Computed values

Within PET-OMAD-S (machine-learned potential), C5MoSi4 (#156) is found to have a shear modulus (Hill average) of 116.8 GPa, a Young's modulus (Hill average) of 296.5 GPa, an elastic constant C11 of 399.1 GPa, an elastic constant C12 of 112.8 GPa, an elastic constant C13 of 106.9 GPa and an elastic constant C33 of 481.6 GPa. AlAsCuPt (#31) was studied in MACE-MPA-0 (machine-learned potential) (remark: doubtful: it relaxed to a cell whose proportions differ from the given one's by over 8%), where its shear modulus (Hill average) equals 21.80 GPa and its Young's modulus (Hill average) equals 61.27 GPa. Within SevenNet-0 (machine-learned potential), GePd2Si (#26) is found to have a shear modulus (Hill average) of 22.49 GPa and a Young's modulus (Hill average) of 63.60 GPa. Within bond-order (force field), Cd2SeTe (#160) is found to have a shear modulus (Hill average) of 17.63 GPa, a Young's modulus (Hill average) of 46.63 GPa, an energy relative to the P3m1 structure of -0.24 meV/atom, a Poisson's ratio (Hill average) of 0.322, a longitudinal speed of sound in a polycrystal of 3.393 km/s and a transverse speed of sound in a polycrystal of 1.737 km/s. Within PBE, InN2Sc (#123) is found to have a shear modulus (Hill average) of 111.4 GPa, a Young's modulus (Hill average) of 276.4 GPa, an elastic constant C11 of 354.1 GPa, an elastic constant C12 of 67.01 GPa and an elastic constant C13 of 120.0 GPa. In the lab, CdTe (F-43m) shows a shear modulus of 14.2 GPa and a Debye temperature of 162.7 K (single crystal, from elastic constants). In the lab, CdTe (cubic, F-43m) shows a Young's modulus of 36.52 GPa. In the lab, CdTe (zincblende, F-43m) shows a Poisson's ratio of 0.41, a longitudinal speed of sound of 3.4 km/s (300 K) and a transverse speed of sound of 1.7 km/s (300 K). CdTe (P6422) was studied in revPBE, where its shear modulus (Hill average) equals 16.92 GPa, its Young's modulus (Hill average) equals 44.50 GPa, its Poisson's ratio (Hill average) equals 0.315, its longitudinal speed of sound in a polycrystal equals 3.246 km/s, its transverse speed of sound in a polycrystal equals 1.687 km/s and its elastic Debye temperature equals 174.3 K. When GaN (F-43m) is measured, the C11 is 285 GPa (4.7 K, picosecond acoustics). When GaN (F-43m) is measured, the Young's modulus is 293 GPa (film, Berkovich nanoindentation), the C12 is 149 GPa (film, 515 nm, 295 K, surface Brillouin scattering) and the C44 is 157.7 GPa (film, 515 nm, 295 K, surface Brillouin scattering). When GaN (P63mc) is measured, the shear modulus is 118 GPa. zinc-blende gallium nitride (#216) was studied in PBEsol+D3(BJ), where its shear modulus (Hill average) equals 105.9 GPa, its Young's modulus (Hill average) equals 269.4 GPa, its elastic constant C11 equals 277.1 GPa, its elastic constant C12 equals 156.4 GPa and its elastic constant C44 equals 154.3 GPa. Within MACE-MPA-0 (machine-learned potential), NiPdSn8 (#21) is found to have a shear modulus (Hill average) of 18.04 GPa and a Young's modulus (Hill average) of 48.90 GPa. Within MACE-MPA-0 (machine-learned potential), PbSi5C5Sn (Cm) is found to have a shear modulus (Hill average) of 43.42 GPa and a Young's modulus (Hill average) of 110.9 GPa. Within PBEsol, LiYSi2O6 (P4/mmm) (at 4 GPa) is found to have a shear modulus (Hill average) of 153.7 GPa, a Young's modulus (Hill average) of 384.5 GPa, an elastic constant C11 of 431.5 GPa, an elastic constant C12 of 154.9 GPa and an elastic constant C13 of 190.2 GPa. HfS4Ti (#164) was studied in LDA, where its shear modulus (Hill average) equals 33.45 GPa, its Young's modulus (Hill average) equals 80.05 GPa, its elastic constant C11 equals 151.0 GPa, its elastic constant C12 equals 27.56 GPa, its elastic constant C13 equals 9.30 GPa and its elastic constant C33 equals 54.35 GPa. C2Mg2O3Se3 (#5) was studied in PBE, where its shear modulus (Hill average) equals 7.32 GPa, its Young's modulus (Hill average) equals 20.34 GPa, its Poisson's ratio (Hill average) equals 0.389, its longitudinal speed of sound in a polycrystal equals 3.734 km/s and its transverse speed of sound in a polycrystal equals 1.593 km/s. Hg4S2Se3Zn (#44) was studied in Stillinger-Weber (force field), where its shear modulus (Hill average) equals 22.37 GPa and its Young's modulus (Hill average) equals 59.82 GPa. Within SevenNet-0 (machine-learned potential), GeMg2O6Si (#146) is found to have a shear modulus (Hill average) of 93.72 GPa, a Young's modulus (Hill average) of 238.8 GPa, an elastic constant C11 of 357.4 GPa, an elastic constant C12 of 140.2 GPa, an elastic constant C13 of 78.88 GPa and an elastic constant C33 of 293.9 GPa. InN (indium nitride) (#194) was studied in r2SCAN (remark: doubtful), where its shear modulus (Hill average) equals 46.65 GPa, its Young's modulus (Hill average) equals 128.3 GPa and its Poisson's ratio (Hill average) equals 0.376. Within PET-OMat-S (machine-learned potential), CoCu2 (#225) is found to have a shear modulus (Hill average) of 11.14 GPa, a Young's modulus (Hill average) of 32.29 GPa, an elastic constant C11 of 117.2 GPa, an elastic constant C12 of 102.9 GPa and an elastic constant C44 of 14.99 GPa. Within GFN1-xTB (tight binding), SnSi7 (P-43m) (on the lattice of GeSi7) is found to have a shear modulus (Hill average) of 38.34 GPa, a Young's modulus (Hill average) of 102.0 GPa, an elastic constant C11 of 138.3 GPa, an elastic constant C12 of 80.54 GPa and an elastic constant C44 of 46.35 GPa. B2 ScCd (Pm-3m) was studied in SevenNet-l3i5 (machine-learned potential), where its shear modulus (Hill average) equals 17.61 GPa, its Young's modulus (Hill average) equals 48.17 GPa, its elastic constant C11 equals 72.04 GPa, its elastic constant C12 equals 55.08 GPa, its elastic constant C44 equals 28.59 GPa and its Poisson's ratio (Hill average) equals 0.368. Hg3SSe5Zn3 (#156) was studied in Stillinger-Weber (force field), where its shear modulus (Hill average) equals 24.49 GPa, its Young's modulus (Hill average) equals 65.08 GPa, its elastic constant C11 equals 100.5 GPa, its elastic constant C12 equals 48.94 GPa, its elastic constant C13 equals 42.80 GPa and its elastic constant C33 equals 100.6 GPa. When SnO2 (P42/mnm) is measured, the shear modulus is 101.7 GPa, the Young's modulus is 263 GPa (298 K) and the Poisson's ratio is 0.291 (polycrystal, 293 K). Within PBEsol, pyrite-type tin dioxide (#205) is found to have a shear modulus (Hill average) of 105.4 GPa, a Young's modulus (Hill average) of 271.1 GPa, an elastic constant C11 of 343.9 GPa, an elastic constant C12 of 145.6 GPa, an elastic constant C44 of 109.7 GPa and a Poisson's ratio (Hill average) of 0.287. Within LDA, ZrSiS (zirconium silicon sulfide) (#129) is found to have a shear modulus (Hill average) of 104.3 GPa, a Young's modulus (Hill average) of 254.0 GPa, an elastic constant C11 of 288.0 GPa, an elastic constant C12 of 85.48 GPa, an elastic constant C13 of 86.02 GPa and an elastic constant C33 of 258.2 GPa. NbRu2Ta (#139) was studied in PET-MAD-S 1.6 (machine-learned potential) (remark: doubtful: it relaxed to a cell whose proportions differ from the given one's by over 8%), where its shear modulus (Hill average) equals 48.66 GPa, its Young's modulus (Hill average) equals 135.3 GPa, its elastic constant C11 equals 283.6 GPa, its elastic constant C12 equals 146.0 GPa, its elastic constant C13 equals 185.9 GPa and its elastic constant C33 equals 239.6 GPa. AsGa2Sb (#156) was studied in PET-OMat-S+D3(BJ) (machine-learned potential), where its shear modulus (Hill average) equals 31.33 GPa, its Young's modulus (Hill average) equals 79.28 GPa, its elastic constant C11 equals 102.1 GPa, its elastic constant C12 equals 35.64 GPa, its elastic constant C13 equals 29.36 GPa and its elastic constant C33 equals 113.4 GPa. Within r2SCAN, C2HfSi (#156) is found to have a shear modulus (Hill average) of 57.31 GPa, a Young's modulus (Hill average) of 155.0 GPa, an elastic constant C11 of 304.0 GPa, an elastic constant C12 of 97.50 GPa and an elastic constant C13 of 103.3 GPa. B2CoFe (#119) was studied in SevenNet-l3i5 (machine-learned potential), where its shear modulus (Hill average) equals 91.58 GPa, its Young's modulus (Hill average) equals 241.9 GPa, its elastic constant C11 equals 319.7 GPa, its elastic constant C12 equals 199.5 GPa, its elastic constant C13 equals 171.4 GPa and its elastic constant C33 equals 305.8 GPa. Within r2SCAN+SOC, rock-salt scandium nitride is found to have a shear modulus (Hill average) of 169.0 GPa, a Young's modulus (Hill average) of 401.7 GPa, an elastic constant C11 of 423.1 GPa, an elastic constant C12 of 110.8 GPa and an elastic constant C44 of 178.2 GPa. Within GFN1-xTB (tight binding), Al4As3P (#215) is found to have a shear modulus (Hill average) of 30.48 GPa, a Young's modulus (Hill average) of 79.74 GPa, an elastic constant C11 of 95.45 GPa, an elastic constant C12 of 56.21 GPa, an elastic constant C44 of 40.95 GPa and a Poisson's ratio (Hill average) of 0.308. When ZnO (P63mc) is measured, the shear modulus is 44.2 GPa (zincite, polycrystal, 298 K, 99% dense, ultrasonic interferometry), the Young's modulus is 124 GPa (wurtzite, Voigt average from measured single-crystal stiffnesses), the C11 is 209.7 GPa (single crystal), the C12 is 121.1 GPa (zincite, single crystal, 298 K), the C13 is 104.6 GPa (single crystal) and the C33 is 216 GPa (wurtzite). Within CHGNet 0.3.0 (machine-learned potential), wurtzite ZnO (P63mc) is found to have a shear modulus (Hill average) of 32.71 GPa, a Young's modulus (Hill average) of 90.06 GPa, an elastic constant C11 of 167.9 GPa, an elastic constant C12 of 107.3 GPa, an elastic constant C13 of 91.17 GPa and an elastic constant C33 of 178.5 GPa. Within PET-MAD-S 1.6 (machine-learned potential), cryolite-type sodium hexafluoroyttrate (#14) is found to have a shear modulus (Hill average) of 20.24 GPa, a Young's modulus (Hill average) of 51.91 GPa, a Poisson's ratio (Hill average) of 0.282, a longitudinal speed of sound in a polycrystal of 4.555 km/s, a transverse speed of sound in a polycrystal of 2.509 km/s and an elastic Debye temperature of 345.1 K. Experimentally, ZrO2 (baddeleyite, P21/c) has a shear modulus of 97 GPa. Experimentally, ZrO2 (phase not stated) has a Young's modulus of 190 GPa (298 K). Within rigid-ion Morse (force field), ZrO2 (zirconia) (#12) is found to have a shear modulus (Hill average) of 58.34 GPa and a Young's modulus (Hill average) of 160.0 GPa. O7Ta2Zn2 (#227) was studied in MACE-MPA-0+D3(BJ) (machine-learned potential), where its shear modulus (Hill average) equals 73.44 GPa, its Young's modulus (Hill average) equals 188.8 GPa, its elastic constant C11 equals 268.9 GPa, its elastic constant C12 equals 85.11 GPa, its elastic constant C44 equals 63.18 GPa and its Poisson's ratio (Hill average) equals 0.285. Co3PtSi4 (#146) was studied in GFN1-xTB (tight binding), where its shear modulus (Hill average) equals 50.47 GPa, its Young's modulus (Hill average) equals 135.9 GPa, its elastic constant C11 equals 223.7 GPa, its elastic constant C12 equals 124.8 GPa, its elastic constant C13 equals 111.4 GPa and its elastic constant C33 equals 188.4 GPa.